First-principles data

PBEsol run on Li2PtGa (F-43m) finished: lattice parameter along the a axis = 6.015 Å, density ρ = 8.504 g/cc, avg. NN distance r_NN = 2.605 Å, shortest nearest-neighbor distance = 2.605 Å; vs experiment: a = 6.069 Å (diffraction)